compound, symmetry, system, method, remark, result, experimental value
InAl3BAs5, R3m, -, GFN1-xTB (tight binding), -, mean atomic volume 20.7 Å3/atom, -
Cs2CaMn2Te4, C2/m, -, r²SCAN, -, total magnetic moment per atom 0.00 μB per atom, -
Ta2Au3, I4/mmm, +2% uniaxial strain along [100], PET-OMAD-S (machine-learned potential), -, mean atomic volume 17.0 Å3/atom, -
Ba2Ag3Se2Te2, I4/mmm, -, WC, -, DOS within ~0.2 eV of E_F 0.151 states/eV per atom, -
Ag2HgGeSe4, Pmn21, +2% biaxial strain in the (001) plane, r²SCAN, -, strain energy E_s 4.636 meV atom⁻¹; avg. in-plane stress (+ = tension) 1.450 GPa, -
V5W2, I4/mmm, -, PET-OMat-S (machine-learned potential), -, lowest optical-branch frequency at the BZ center (negative for an imaginary mode) 58.34 cm-1, -
BaLa2O4, Cmcm, +0.75% [100] uniaxial strain, r2SCAN0, -, calculated energy gap 5.05 eV, -
W2MoVTe8, P3m1, -, MS0, -, largest single-site spin moment (m_max) 1.150 μB, -
Tl2MnF6, P-3m1, -, r²SCAN, without LO-TO splitting, maximum zone-center phonon frequency (no LO-TO splitting) 593 cm-1, -
orthorhombic tridymite (silica), C2221, +2% [100] uniaxial strain, PET-OMat-S (machine-learned potential), -, mean atomic volume 16.0 Å3/atom, unstrained SiO2 (C2221): volume = 15.08 Å³/atom (diffraction)
TaPd2Cu, I4/mmm, -, r²SCAN, -, lowest optical-branch frequency at the BZ center (negative for an imaginary mode) 141.0 cm-1, -
Pt3AuZn4, P4/mmm, -, r²SCAN, -, a-axis lattice constant 2.872 Å; c-axis lattice parameter 14.15 Å; ρ_calc 14.86 g/cm^3; mean distance to the closest neighbouring atom 2.669 Å; d_min(Zn–first shell) 2.644 Å; longest Zn–X distance (X = first-shell neighbor) 2.872 Å, -
NaIn2Br3, C2/m, C2 order with 50% unlike pairs, PBEsol, doubtful: it relaxed to a cell whose proportions differ from the given one's by over 8%, longitudinal wave velocity of the polycrystalline aggregate 2.583 km s⁻¹; aggregate shear-wave velocity V_S 1.276 km s⁻¹; θ_D^el 135.0 K, -
TiNi4Au, F-43m, 5 GPa, PBEsol, -, DOS within ~0.2 eV of E_F 0.627 states/eV per atom, -
BaZnPb2, I4/mmm, +0.5% uniaxial strain along [110], SOGGA11, -, "DOS within ~0.2 eV of E_F 0.490 states/eV per atom; strain energy E_s -0.015 meV atom⁻¹; uniaxial stress (+ tensile, − compressive) 0.182 GPa", -
RbNa2Cu3P2, R-3m, -, HSE06, -, heat of formation -0.41 eV atom⁻¹, -